{"formula": "Bi2TeS2", "sg": "R3m", "xc": "HSE06", "computed direct band gap [eV]": 1.21}
{"formula": "ZrSiS", "sg": "R-3m", "xc": "anisotropic Eliashberg theory in PBEsol", "superconducting transition temperature from anisotropic Eliashberg theory [K]": 0.4}
{"formula": "Cs2SnGe3O9", "sg": "P63/m", "xc": "HSE06", "computed direct band gap [eV]": 4.98}
{"formula": "LaIrSi", "sg": "P213", "xc": "r2SCAN", "volume per atom [Å³/atom]": 22.0, "experiment": "volume = 21.47 Å³/atom (diffraction)"}
{"formula": "CsLi2TlBr4", "sg": "P-4m2", "xc": "r2SCAN", "density [g cm⁻³]": 4.57, "ΔE vs. competing phases [meV/atom]": 28, "atomization energy per atom [eV per atom]": 3.00}
{"formula": "NH3OF4", "sg": "R3m", "xc": "BSE on r2SCAN", "linear dichroism in O K-edge XAS [Mb]": 14.171, "redshift of the first oxygen K-edge peak from the conduction band onset by the Bethe-Salpeter equation [eV]": 7.9}
{"formula": "KZnSb", "sg": "P-6m2", "xc": "HSE06", "computed energy gap [eV]": 1.24}
{"formula": "BaSrTh2N4", "sg": "P-6m2", "xc": "r2SCAN+rVV10", "remark": "without LO-TO splitting", "maximum zone-center phonon frequency (no LO-TO splitting) [cm^-1]": 506}
{"formula": "bromine monochloride", "sg": "P3121", "xc": "r2SCAN+D4", "volume per atom [Å³/atom]": 30.4}
{"formula": "C-type lutetium pyrosilicate", "xc": "HSE06", "volume per atom [Å³/atom]": 12.6, "experiment": "volume = 12.51 Å³/atom (293 K, diffraction)"}
{"formula": "Yb3LuPd4", "sg": "Im-3m", "xc": "PBEsol, quasi-harmonic to first order", "orientationally averaged linear TEC α at T = 300 K (GGA-PBEsol) [10⁻⁶/K]": 14.3, "average α_L (PBEsol, 300–1000 K) [10⁻⁶/K]": 14.7, "mode-averaged Grüneisen parameter at 300 K calculated with the PBEsol functional": 1.79, "(∂P/∂T)_V at 300 K from PBEsol [MPa/K]": 3.80}
{"formula": "LaNiCu4", "sg": "Cmmm", "xc": "r2SCAN", "density [g cm⁻³]": 8.28, "ΔE vs. competing phases [meV/atom]": -2, "atomization energy per atom [eV per atom]": 4.20, "N(E_F) [per eV per atom]": 0.55}
{"formula": "tellurium dioxide", "sg": "Pmc21", "xc": "r2SCAN+rVV10", "remark": "without LO-TO splitting", "maximum zone-center phonon frequency (no LO-TO splitting) [cm^-1]": 790, "experiment": "TeO2 (P43212): highest zone-centre phonon = 786 cm⁻¹ (single crystal, 85 K, Raman scattering)"}
{"formula": "HfGeSb2Te6", "sg": "Cm", "case": "gap: G0W0, wavelength: 1064, thickness: 500", "xc": "r2SCAN+rVV10", "computed Kane energy at the minimum direct band gap [eV]": 0.63}
{"formula": "ScTaC2", "sg": "I41/amd", "xc": "r2SCAN", "r2SCAN square-wire resistivity ρ (w = 8 nm, T = 300 K) [micro-ohm cm]": 47.4}
{"formula": "Pt4CuBi4", "sg": "P-6m2", "xc": "r2SCAN+rVV10", "formation energy [eV per atom]": -0.10}
{"formula": "Y2NiGa3", "sg": "P3m1", "xc": "r2SCAN, from the optical spectrum", "Drude plasma frequency [eV]": 3.03}
{"formula": "Cs2LiFeCl6", "sg": "Fm-3m", "xc": "r2SCAN+rVV10", "volume per atom [Å³/atom]": 25.3}
{"formula": "Mg3In2N4", "sg": "P-3m1", "xc": "r2SCAN", "total magnetic moment per atom [μ_B/atom]": 0.00}
{"formula": "SrSbH", "sg": "P4/nmm", "xc": "r2SCAN+rVV10", "total magnetic moment per atom [μ_B/atom]": 0.00}
{"formula": "Bi2Ge2Sb2Se3", "sg": "P-3m1", "xc": "r2SCAN+D4", "density [g cm⁻³]": 6.53, "N(E_F) [per eV per atom]": 0.008}
{"formula": "LuCuS2", "sg": "Pnma", "xc": "r2SCAN", "volume per atom [Å³/atom]": 19.7, "experiment": "volume = 20.06 Å³/atom (diffraction)"}
{"formula": "Li3Pt2Bi2", "sg": "P-4m2", "xc": "r2SCAN+rVV10", "solar absorptance of a flat surface [%]": 36, "plasma frequency anisotropy ω_p,mid/ω_p,max along the principal axes": 1}
{"formula": "SrSnO3", "sg": "Imma", "xc": "a calculation of effective masses (r2SCAN on HSE06's structure, without spin-orbit coupling)", "m_h* along the lightest direction [m_e]": 1.39, "highest hole effective mass in any crystal direction [m_e]": 2.90, "splitting between the top two valence bands at the VBM [eV]": 0.54, "minimum CB to CB+1 separation ΔE_min around the CBM [eV]": 3.74, "minimum energy spacing between the highest and second-highest valence bands near the band edge [eV]": 0.15, "abs(E_c↑ − E_c↓) [eV]": 0.00}
{"formula": "NaLi2Sb", "sg": "Fm-3m", "xc": "HSE06", "computed energy gap [eV]": 1.23}
{"formula": "Sc2PbC MAX phase", "xc": "PBEsol with the coupling to phonons", "γ [mJ/(mol K²)]": 6.91}
{"formula": "Li3Pd3InGe5", "sg": "Pbam", "case": "wavelength: 800, thickness: 10", "xc": "r2SCAN, from the optical spectrum", "Drude plasma frequency [eV]": 2.74}
{"formula": "ScNi2In", "sg": "Fm-3m", "xc": "phonons alone in PBEsol, at 300 K", "electron MFP at 300 K [nm]": 7.0}
{"formula": "RbNaTiSe3", "sg": "C2/c", "xc": "r2SCAN+rVV10", "density [g cm⁻³]": 3.86, "ΔE vs. competing phases [meV/atom]": 8, "atomization energy per atom [eV per atom]": 3.90}
{"formula": "NbMo3Re4", "sg": "Im-3m", "xc": "r2SCAN", "density [g cm⁻³]": 15.11, "atomization energy per atom [eV per atom]": 6.71, "N(E_F) [per eV per atom]": 0.80}
{"formula": "barium metaniobate", "sg": "R3m", "xc": "r2SCAN", "ε(0)": 61.0, "experiment": "BaNb2O6 (hexagonal): static permittivity = 42 (ceramic, at microwave frequency)"}
{"formula": "CaThH4", "sg": "P4/mmm", "xc": "PBEsol", "electrical resistivity due to phonon scattering at 300 K along the least resistive direction [micro-ohm cm]": 11.11, "resistivity anisotropy ρ_max/ρ_min": 1.81, "electron-phonon resistivity at 77 K in the Ziman approximation [micro-ohm cm]": 2.52, "phonon-limited TCR at 300 K [% per K]": 0.43, "τ_Drude(300 K) [fs]": 22.9, "plasma frequency (PBEsol) [eV]": 3.68}